TiV₄B₄P₃ (space group P6̄m2, #187) by phonons alone in r2SCAN, at 300 K → r2SCAN electron mean free path at room temperature 11.8 nm
rubidium thallium chromium oxide RbTl₂Cr₃O₁₂ (space group C2/m, #12) by HSE06 → calculated bandgap 2.96 eV
intermetallic MgTiRhGa (space group F4̄3m, #216) by r2SCAN+rVV10 (remark: without LO-TO splitting) → maximum zone-center phonon frequency (no LO-TO splitting) 345 1/cm
intermetallic Ti₃Ga (space group I4/mmm, #139) by r2SCAN → formation enthalpy -0.33 eV atom⁻¹
lanthanum tin selenide La₂SnSe₄ (space group I2₁2₁2₁, #24) by r2SCAN+rVV10 → formation enthalpy -1.78 eV atom⁻¹
LiMgPtAl (space group F-43m) by r2SCAN, for the best-conducting or the mean polarisation → lowest plasmon energy (best-conducting or mean polarization) 6.89 eV
sphalerite-type cadmium telluride by r2SCAN+rVV10 → static dielectric constant 10.5 [measured: static permittivity 10.2 (zincblende, 300 K)]
Zn(NH₃)CN₂ (space group P2₁2₁2₁, #19) by G0W0 with spin-orbit coupling → calculated bandgap 5.63 eV
barium magnesium gallium nitride BaMg₂Ga₂N₄ (space group P4/m, #83), temperature: 300 by r2SCAN → lattice thermal conductivity along the most conductive direction at room temperature (BTE, r2SCAN) 12.31 W/m-K, average lattice thermal conductivity κL at room temperature without isotope scattering (Boltzmann transport equation, r2SCAN) 7.78 W/m-K, four-phonon contribution to the total scattering rate of heat-carrying phonons at room temperature (BTE, r2SCAN) 6 %, phonon mean free path at 50% cumulative lattice thermal conductivity at room temperature (BTE, r2SCAN) 55.1 nm
LiLu(CN₂)₂ (space group C2/m, #12) by HSE06 → formation enthalpy -0.75 eV atom⁻¹
Li3Cu3P2 (space group R3m) by PBE → formation enthalpy -0.36 eV atom⁻¹
YSeS (space group Cmcm, #63) by r2SCAN+rVV10, from the optical spectrum → plasma frequency of the Drude term 3.93 eV
zircon-type yttrium arsenate (space group I4₁/amd, #141) by HSE06 → average volume per atom 13.1 Å³ per atom [measured: volume 12.40 Å³/atom (diffraction)]
Cs3KLi2Ga2F12 (space group P-4m2) by r2SCAN, of the electrons alone, at long wavelengths → refractive index n 1.497, double refraction 0.002
SrAl2ThO6 (space group R32) by r2SCAN → net magnetic moment μ 0.00 μ_B/atom
intermetallic NbPtAu (space group Imm2, #44) by PBEsol → formation enthalpy -0.48 eV atom⁻¹
intermetallic ScRh₃ (space group Pm3̄m, #221) by PBEsol → ωln 18.0 meV, London penetration depth λL in the clean limit 39 nm, clean-limit coherence length 880 nm, product λ⟨ω²⟩ of EPC constant and mean square phonon frequency 158 meV²
LiTm₂PS₂ (space group P3̄m1, #164) by r2SCAN → formation enthalpy -2.04 eV atom⁻¹
germanium dichloride (space group P4₁2₁2, #92) by r2SCAN → electron DOS mass 1.77 m₀, smallest principal value of the conduction-band effective mass tensor 0.55 m₀, effective electron mass mn* in the direction of largest mass 2.05 m₀, interband spacing to the next-higher band at the electron band edge 0.00 eV, m*_DOS,h 1.78 m₀, minimum eigenvalue of the hole effective-mass tensor 0.42 m₀
thallium barium bismuth sulfide TlBa₂BiS₄ (space group Cm, #8) by r2SCAN with spin-orbit coupling → Rashba parameter at the conduction band minimum (r2SCAN) 1.68 eV Å, single-axis share of the spin texture at the conduction band minimum in r²SCAN 98 %, overall single-axis fraction of the CBM spin texture (r2SCAN) 98 %, ΔE_valley (VBM, r2SCAN) 0.000 meV
HfTe (space group P-6m2) by r2SCAN → calculated density 10.87 g/cm³, E_compound − E_competing phases 35 meV per atom, cohesive energy Ec 5.12 eV atom⁻¹, DOS at the Fermi level 0.09 per eV per atom
NaIrS2 (space group P-3m1) by r2SCAN → net magnetic moment μ 0.00 μ_B/atom
BaSbO₂Cl (space group Cmcm, #63) by r2SCAN+rVV10 → formation enthalpy -2.39 eV atom⁻¹
bismuth sulfobromide (space group C2/m, #12) by HSE06 → calculated bandgap 2.15 eV [measured: BiSBr (Pnma): band gap 1.95 eV (experimental value quoted from Springer Materials)]